First-principles data

[DFT (PBEsol)] Se in Pm-3m: volume = 21.6 Å³ per atom; vs observed: Se (P21/c): volume 30.28 Å³/atom (diffraction)
[Stillinger-Weber (force field)] ordered CdSe0.5Te0.5 in R3m, No. 160: volume = 30.7 Å³ per atom
[DFT (r2SCAN)] Ti3CoPd2Ge3 in Amm2, No. 38: volume = 14.9 Å³ per atom
[PET-MAD-S 1.6 (machine-learned potential)] MgPbSeTe in R3m, No. 160: volume = 27.8 Å³ per atom
[SevenNet-l3i5 (machine-learned potential)] HgZn7Se8 in Pm: volume = 24.6 Å³ per atom
[MACE-MPA-0 (machine-learned potential)] orthorhombic PtGe: volume = 16.8 Å³ per atom; vs observed: volume 16.14 Å³/atom (diffraction)
[DFT (PBEsol)] RbFe2As2 in I4/mmm: volume = 19.8 Å³ per atom
[DFT (PBEsol)] BaS in P63/mmc: volume = 31.8 Å³ per atom; vs observed: BaS (Fm-3m): volume 32.58 Å³/atom (diffraction)
[MACE-MPA-0+D3(BJ) (machine-learned potential)] InSb2Se4Br in C2/m, No. 12: volume = 27.5 Å³ per atom; vs observed: volume 27.35 Å³/atom (293 K, diffraction)
[PET-MAD-S 1.6 (machine-learned potential)] ThRh2Si2 in I4/mmm: volume = 16.9 Å³ per atom
[SevenNet-l3i5+D3(BJ) (machine-learned potential)] LuNbS6 in Pm: volume = 19.7 Å³ per atom
[PET-OMAD-S (machine-learned potential)] In3P2As in Imm2, No. 44: volume = 26.3 Å³ per atom